Calculated properties

With HISS+SOC, we obtain for ordered Ba₀.₅Ca₀.₅ in No. 194 a calculated bandgap of 0.0 eV.

Calculations on Hg₂Cd₂Mg₂TeS₅ in No. 5 (uniaxial strain ε = -3% along [010]) with HSE06 hybrid DFT yield a unit-cell parameter a of 6.041 angstrom, a b lattice parameter of 17.12 angstrom, a cell length c of 6.039 angstrom, a theoretical density of 5.117 g/cc, an average nearest-neighbor distance of 2.528 angstrom and a min. Cd–1NN distance of 2.526 angstrom.

Calculations on LaAg₂As₂ in No. 164 with SevenNet-l3i5 (machine-learned potential) yield a B0 of 65 GPa.

With HSE12+SOC, we obtain for TiZrHfTe₆ in No. 156 a calculated bandgap of 0.0 eV.

With PET-MAD-S 1.6 (machine-learned potential), we obtain for Ga2SbTe3Se in Cm a highest phonon frequency at q = 0 for the cell used in the calculation of 248.2 cm-1.

With GW (G₀W₀@HSE06), we obtain for Bi₂ScSbS₆ in No. 1 a calculated bandgap of 2.8 eV.

With DD-RSH-CAM, we obtain for ordered YInSe₂.₅S₀.₅ in No. 8 (uniaxially strained by -4.5% along [001], zero transverse strain) a calculated Eg (direct) of 1.544 eV.

With HISS, we obtain for Al₂BeTe₃Se in No. 1 (uniaxial strain ε = -3% along [100]) a calculated Eg (direct) of 2.677 eV.

Calculations on Ta3In in P63/mmc with AM05 yield a volume of 18 Å³ per atom.

With r2SCAN+D3(BJ), we obtain for HfLi₂Cl₆ in No. 148 a volume of 22 Å³ per atom.

With AM05, we obtain for ordered CdS₀.₈₇₅Se₀.₁₂₅ in No. 156 a volume of 26 Å³ per atom.

Calculations on Zn₃SrBaO₅ in No. 38 with SevenNet-0 (machine-learned potential) yield a volume of 15 Å³ per atom.

With GGA-PBEsol, we obtain for Ru₄WTa in No. 65 a formation energy per atom of 0.2 eV atom⁻¹.

Calculations on Pt₇Co in No. 139 with HSE06 hybrid DFT yield a formation energy per atom of -0.2 eV atom⁻¹.

With DFT-LDA, we obtain for InCuSe₂ in No. 156 (remark: without LO-TO splitting) a highest optical phonon frequency at Γ of 235 cm-1. When InCuSe2 (I-42d) is measured, the highest zone-centre phonon is 212 cm⁻¹ (unpolarised far-infrared reflectivity).

With vdW-DF-cx, we obtain for Au₄PdSr in No. 187 a formation energy per atom of -0.5 eV atom⁻¹.